Calculated properties

rhombohedral Al2AsP (R3m) | PBE0 | calculated E_g 2.68 eV
rhombohedral GaAlO3 (R-3), (0001) plane strained biaxially by +1.6%, remaining dimensions unchanged | PBEsol+D3 | calculated E_g 3.56 eV; vs measured: GaAlO3 (alloy, R-3c): band gap 6.45 eV (film, XPS energy-loss onset)
hexagonal FeNbS4 (P-6m2) | HSE06 | calculated E_g 0.00 eV
cubic Li6MgCl8 (Fm-3m), (110) plane strained biaxially by -2.25% | PBE | calculated E_g 6.35 eV
monoclinic W4Hf3Si5 (Cm) | optB88-vdW | calculated E_g 0.00 eV
CdSnMgO3 (P4mm) | r2SCAN | calculated E_g 1.04 eV
monoclinic SiGe (Cm), (001) plane strained biaxially by +1.6%, remaining dimensions unchanged | HSE06@PBE | calculated E_g 0.91 eV; vs measured: Si0.5Ge0.5 (alloy, amorphous): optical gap 1.43 eV (film, hydrogenated a-Si,Ge:H, about 50 at.% Ge, magnetron sputtered, Tauc plot)
monoclinic NbWHf2O8 (Cm), in the NbWTi2O8 lattice | LDA | calculated E_g 0.00 eV
tetragonal Ba2TiSnO6 (P4/mmm), (001) plane strained biaxially by +1% | r2SCANh | calculated E_g 3.03 eV
rhombohedral silver cobalt oxide (R-3m) | PBE | calculated E_g 0.32 eV
antifluorite lithium sulfide | GW (G0W0@LDA) | calculated E_g 5.15 eV
rhombohedral SnSi6C7 (R3m), (0001) plane strained biaxially by -2% | PBEsol | calculated E_g 0.27 eV
OsSe2 (Pnnm), on the lattice of FeSe2 | B3LYP | calculated E_g 1.53 eV
trigonal WHf3Se2Te6 (P3m1) | vdW-DF2 | calculated E_g 0.00 eV
orthorhombic Mg6SeTe5 (Cmmm), (001) plane strained biaxially by +2.4%, remaining dimensions unchanged | PBEsol | calculated E_g 0.46 eV
SnS2 (I-42d) | HSE06@PBE | calculated E_g 2.58 eV; vs measured: SnS2 (2H polytype, hexagonal layered, P-3m1): band gap 2.25 eV (single crystal, 300 K, FTIR optical absorption)
monoclinic Sn4GeSi3 (Pm), uniaxial strain ∥ [010]: -3% | r2SCAN | calculated E_g 0.00 eV
TaPbPCl, atomically thin sheet | BLYP | calculated E_g 0.00 eV
monoclinic SnGeO4 (P2_1/c), (001) plane strained biaxially by +0.8% | SCAN | calculated E_g 1.30 eV
orthorhombic PdPb2Zn (Pmm2) | PBEsol | calculated E_g 0.00 eV
hexagonal WMoS4 (P-6m2) | HSE06@PBE | calculated E_g 1.44 eV; vs measured: WMoS4 (alloy, P63/mmc): band gap 1.4 eV (photoluminescence at ambient conditions)
trigonal In2AlSb3 (P3m1) | PBEsol | calculated E_g 0.15 eV
orthorhombic SnGeSSe (Pmc2_1), uniaxial strain ∥ [001]: +1.5% | HSE06 | calculated E_g 1.17 eV
monoclinic PbZnS2 (Cm), (010) plane strained biaxially by -1.5% | PBE0@PBE | calculated E_g 2.18 eV
orthorhombic Sr2ZrHfO6 (Amm2), under an applied pressure of 2 GPa | PBEsol | calculated E_g 3.55 eV
monoclinic sodium ferrite (C2/m), (100) plane strained biaxially by +2.4% | PBE | calculated E_g 0.24 eV
GaAlN2 (Cm), Cm order with 56% unlike pairs | PBE+D3 | calculated E_g 2.80 eV
orthorhombic TaNbP2 (Imm2), (010) plane strained biaxially by +1% | r2SCAN | calculated E_g 0.00 eV
tetragonal SnGeC14 (P-4m2), (001) plane strained biaxially by +1%, remaining dimensions unchanged | PBE | calculated E_g 1.75 eV
SnSiS2F2 (Pmn21) | LDA | calculated E_g 1.07 eV
trigonal Ga4SeS3 (P3m1), under an applied pressure of 1 GPa | PBE+D3(BJ) | calculated E_g 1.30 eV
rock-salt lead selenide | PBE | calculated E_g 0.25 eV; vs measured: band gap 0.26 eV (halite, 298 K)